| compound | symmetry | case | method | volume [Å^3/atom] | measured |
|---|---|---|---|---|---|
| ordered Sn0.2Si0.8C | #119 | - | PET-OMat-S (machine-learned potential) | 11.5 | - |
| Li4PCl | #166 | ε_biax = -4.5% in the (0001) plane | vdW-DF-cx | 17.3 | - |
| moganite (silicon(IV) oxide) | - | - | r²SCAN | 12.6 | volume 12.67 Å³/atom (298 K, diffraction) |
| Ba2TiSnO6 | #123 | under an applied pressure of 8 GPa | rigid-ion Morse (force field) | 12.8 | - |
| potassium tetrafluorogallate (KGaF4) | #119 | - | PET-MAD-S 1.6 (machine-learned potential) | 15.7 | KGaF4 (Pnma): volume 14.56 Å³/atom (diffraction) |
| AlBN2 | #187 | - | vdW-DF2 | 13.3 | - |
| InGaAlSb3 | #156 | [1-100] axis strained uniaxially by +2.25% | PW91 | 32.9 | - |
| ordered Hf0.5Ti0.5S2 | #164 | - | MACE-MPA-0+D3(BJ) (machine-learned potential) | 20.3 | - |
| trititanium aluminide (Ti3Al) | #194 | - | r²SCAN | 16.6 | volume 16.72 Å³/atom (300 K, diffraction) |
| MgHgZn2O4 | #156 | - | PBE | 13.6 | - |
| Sr3NdMn2O8 | Amm2 | - | PBE+U | 13.5 | - |
| V2Fe8Co13B6 | #225 | - | PBE | 9.9 | - |
| ordered Hf0.25Zr0.75O2 | #25 | ε_biax = +1% in the (100) plane | PET-OMat-S (machine-learned potential) | 11.6 | - |
| HgBa2CuO4 | #123 | - | MACE-MPA-0 (machine-learned potential) | 19.0 | - |
| KLaTi2O6 | #38 | - | optB88-vdW | 12.1 | - |
| TiSi2O6 | #5 | ε_biax = -1% in the (100) plane | PBE | 14.0 | - |
| MoCoNiSi6 | P3m1 | at 4.5 GPa | SevenNet-0 (machine-learned potential) | 13.5 | - |
| ordered NiGe0.25Si0.75 | #36 | - | PBEsol | 12.2 | - |
| Mn2Pt2GaBi | R3m | spins alternating (0001) planes | PBE | 20.1 | - |
| ferroelectric lithium metatantalate | - | [11-20] axis strained uniaxially by +1.5% | r²SCAN | 10.6 | unstrained LiTaO3 (R3c): volume 10.56 Å³/atom (diffraction) |
| SrCaFeNbO6 | #216 | - | MACE-MPA-0 (machine-learned potential) | 12.9 | - |
| Cs4Ni2O5 | #15 | - | PBE+U | 22.8 | - |
| CdZn5O6 | #8 | ε_biax = -1.2% in the (100) plane | revPBE | 13.0 | - |
| Hf3SiO8 | #12 | - | CHGNet 0.3.0 (machine-learned potential) | 11.4 | - |